First-principles data

At the r2SCAN+D4 level, Zn2Si2PAs3 (space group C2) (+3% biaxial strain in the (001) plane) shows a static dielectric constant of 12.8.
At the AM05 level, PdAuSn2 (space group P-3m1) shows a calculated band gap of 0.00 eV.
At the HSE06+D3(BJ) level, BiSb3Se6 (space group Pmn21) shows a volume of 25.8 Å³ per atom.
At the PBEsol+SOC level, Sr2CrSbO6 (space group C2/m) shows a largest spin moment on one atom of 2.710 μB and a largest orbital moment on one atom, in size of 0.049 μB. Measurements on Sr2CrSbO6 (P-1) find an ordered moment of 2.368 μB (for Cr, 2 K, neutron powder diffraction).
According to MS-PBEl, Ir2CuAl (space group P4/mmm) has a volume of 13.0 Å³ per atom.
According to r2SCAN+SOC, PdInSn (space group Cmmm) has a density of states within about 0.2 eV of the Fermi level of 0.357 states/eV per atom.
At the PET-OMat-S (machine-learned potential) level, GeSiS4 (space group I-4) shows a lowest optical phonon at the zone centre (negative if imaginary) of 95.19 cm⁻¹, a mean lattice thermal conductivity at 300 K of 7.914 W/(m K), a lattice thermal conductivity across the c axis at 300 K of 7.579 W/(m K), a lattice thermal conductivity along the c axis at 300 K of 8.583 W/(m K) and a mean lattice thermal conductivity at 300 K with a single isotope of each element of 8.064 W/(m K).
At the r2SCAN+rVV10 level, MnP-type ruthenium monophosphide shows a calculated band gap of 0.00 eV.
At the HSE06 hybrid DFT level, AuInSe4 (space group C2/m) (remark: doubtful: it relaxed to a cell whose proportions differ from the given one's by over 8%) shows a calculated band gap of 0.00 eV.
According to GAM, KAg3HfSe4 (space group P-43m) has an elastic constant C44 of 3.51 GPa and a Poisson's ratio (Hill average) of 0.387.
According to CHGNet 0.3.0 (machine-learned potential), TiVMo2O6 (space group R3) (remark: doubtful: it relaxed to a cell whose proportions differ from the given one's by over 8%) has a lowest optical phonon at the zone centre (negative if imaginary) of 106.5 cm⁻¹.
According to r2SCAN meta-GGA, In4AlAs4Sb (space group R3m) (remark: doubtful: the gap is so narrow that the bands may be inverted) has a mean electron effective mass of 0.02 electron masses.